Calculated properties

Crystal, Symmetry, System, Theory, Remark, Result, measured
beta-InSe, -, -, r²SCAN, doubtful: it includes the strain energy of another functional's geometry, formation energy -0.7 eV per atom, InSe (phase not stated): formation enthalpy = -28 kcal/mol (298 K)
RuNiAl3(100) slab, I4mm, slab thickness = 7.6 Å, GGA-PBEsol, -, work function 4.2 eV, -
PdNiGe2, Pmn21, -, PET-OMat-S (machine-learned potential), -, lowest optical phonon at the zone centre (negative if imaginary) 82.87 cm⁻¹, -
BaHfSe6, -, sheet, GGA-PBEsol, -, calculated band gap 0.0 eV, -
K3NbO8, I-42m, "neutral K-site vacancy (V(K)) (12-fold site), cell size N_atoms = 24", r²SCAN, -, mean outward shift of the defect site's first shell of neighbours 0.049 Å; largest shift of a host atom 0.102 Å, -
CrPS4, C2/m, "two-dimensional (2D) nanosheet, layer number N = 1", HSE, -, calculated band gap 2.2 eV, bulk CrPS4 (C2/m): optical gap = 1.4 eV (optical absorption edge)
CaCl2(111) slab, Fm-3m, slab thickness = 3.8 Å, r²SCAN, -, electron affinity 2.0 eV, -
hcp Mg, P63/mmc, -, PET-OMAD-S (machine-learned potential), -, bulk modulus 35 GPa, bulk modulus = 36.9 GPa (extrapolated to 0 K)
CrSiTe3, R-3, "neutral Cr self-interstitial (Cr(i)), cell size N_atoms = 30", HSE, -, calculated widest gap near the Fermi level 0.290 eV; calculated gap between filled and empty levels 0.000 eV; net spin moment of the cell 24 μB; largest spin moment on one atom 4.091 μB, "undoped CrSiTe3 (layered rhombohedral R-3): band gap = 0.4 eV (single crystal, 300 K, UV-visible absorption)"
Na4H3F, Pm-3m, -, r2SCAN+D3(BJ), -, elastic Debye temperature 527.0 K, -
rhombohedral Bi2Se3, R-3m, "two-dimensional (2D) nanosheet, layer number N = 1", DFT-LDA, -, electron affinity 5.1 eV, -
ZrWN2, P-6, -, GGA-PBEsol, -, lattice constant a 5.212 Å; lattice constant c 5.840 Å; density 10.99 g/cm³; mean distance to the nearest neighbour 2.114 Å; mean distance from Zr to its 3 nearest neighbours 2.150 Å, -
AgY, Pm-3m, "neutral Ag-site vacancy (V(Ag)), supercell of 32 atoms, under yttrium-rich conditions", DFT-LDA, doubtful: it includes the strain energy of another functional's geometry, formation energy 1.0 eV, -
PtPdSi2(100) slab, Pmn21, slab thickness = 5.3 Å, r²SCAN, -, work function 4.7 eV, -
Al3BN4, P-43m, -, MACE-MPA-0 (machine-learned potential), -, highest zone-centre vibration of the computed cell 748.1 cm⁻¹; energy of mixing from BN and AlN in the F-43m structure 225.3 meV/atom, -
Lu2O3(0001) slab, P-3m1, slab thickness = 16.9 Å, PBE+D3, doubtful: it includes the strain energy of another functional's geometry, surface energy 0.9 J/m², -